We ran PET-OMAD-S (machine-learned potential) on Ag2ZnAsS4 (I-42m, tetragonal) and found that its Voigt–Reuss–Hill shear modulus is 6.81 GPa, its isotropic Young's modulus in the Voigt–Reuss–Hill (VRH) scheme is 19.74 GPa, its stiffness matrix element C11 is 75.20 GPa, its stiffness matrix element C12 is 58.20 GPa, its stiffness matrix element C13 is 60.66 GPa and its stiffness matrix element C33 is 87.51 GPa.
We ran MS-PBEl on NiAlGe (F-43m, cubic) and found that its calculated band gap is 0.0 eV.
We ran r2SCAN meta-GGA on BaCa3CdTe5 (Cm, monoclinic) and found that its V/N is 34 Å3/atom.
We ran QSGW on SiO2 (P6_322, hexagonal) (+3.38% [11-20]/[1-100] shear strain) and found that its calculated band gap is 10.2 eV. In experiments on unstrained SiO2 (quartz, P3121), the band gap is 9.0 eV (approximate).
We ran HISS on ZrCoZn (Cmcm, orthorhombic) (-0.8% [001] uniaxial strain) and found that its DOS near EF (about ±0.2 eV) is 0.376 states/eV per atom, its elastic strain energy is 0.579 meV/atom and its uniaxial stress σ (positive in tension) is -1.520 GPa.
When CdRuPdIn (F-43m, cubic) (in the unit cell of MgRuPdIn) is calculated with PET-OMat-S (machine-learned potential), the lowest zone-centre optic mode frequency (negative when imaginary) is 150.2 cm-1.
When ordered Cs0.5Na0.5MgAs0.5P0.5 (Imm2, orthorhombic) is calculated with r2SCAN meta-GGA, the mean interatomic distance between arsenic and its 4 nearest neighbouring atoms is 2.705 Å.
When BaAs2 (C2/c, monoclinic) is calculated with PET-MAD-S 1.6 (machine-learned potential) (remark: doubtful: it relaxed to a cell whose proportions differ from the given one's by over 8%), the B0 is 38 GPa.
We ran HSE12 on Ag2CdGeTe4 (I-42m) and found that its V/N is 32 Å3/atom.
When CaHOF (R3m, rhombohedral) is calculated with HSE06 hybrid DFT, the calculated band gap is 6.7 eV.
We ran CAM-B3LYP on ordered Ba0.5Ca0.5F (R-3m, rhombohedral) (+0.8% [11-20] uniaxial strain) and found that its V/N is 27 Å3/atom.
When ZnSiO3 (R3c, rhombohedral) is calculated with WC, the calculated band gap is 3.8 eV.
We ran DFT (PBEsol) on ordered Sc0.25In0.25Ga0.5N (C2/m, monoclinic) (remark: without LO-TO splitting) and found that its ω_max(Γ) is 604 cm-1.
We ran RPA@r2SCAN on TaRhNi2 (P4/mmm, tetragonal) and found that its ΔEf is -0.4 eV/atom.
When orthorhombic FeTe2 (at 3 GPa) is calculated with r2SCAN meta-GGA, the V/N is 21 Å3/atom. As measured, FeTe2 (Pnnm) at ambient pressure has a volume of 21.44 Å³/atom (diffraction).
We ran HSE06 hybrid DFT on ZnAlAsS (R3m, rhombohedral) (in the unit cell of ZnAlPS) and found that its calculated lowest direct band-gap energy E_dir is 2.463 eV.
We ran PBEsol+D3(BJ) on CaMg2P2 (P-3m1, trigonal) and found that its V/N is 21 Å3/atom.
When ScFeO3 (Amm2, orthorhombic) (in the unit cell of TiFeO3) is calculated with DFT (PBEsol), the mean nearest-neighbour distance is 1.899 Å and the mean Sc-site bond distance (CN = 6) is 2.060 Å.
When ordered CaCd1.5Zn0.5O3 (C2, monoclinic) is calculated with HSE06 hybrid DFT, the calculated band gap is 2.6 eV.
When Sc3C2 (R-3m, rhombohedral) is calculated with HSE06 hybrid DFT, the V/N is 17 Å3/atom.
When TaTiWSi6 (Fmm2, orthorhombic) is calculated with v2-sregTM, the DOS near EF (about ±0.2 eV) is 0.261 states/eV per atom.
When ordered Ta0.75Nb0.25AsP (P1, triclinic) is calculated with PET-MAD-S 1.6 (machine-learned potential), the ΔEf is -0.6 eV/atom.
When TiRh2Si (Fmmm) is calculated with DFT (PBEsol) (remark: doubtful: it relaxed to a cell whose proportions differ from the given one's by over 8%), the DOS near EF (about ±0.4 eV) is 0.546 states/eV per atom.
When CaMgPtGaO6 (R3, rhombohedral) is calculated with MACE-MPA-0 (machine-learned potential), the elastic Debye temperature θD is 416.1 K.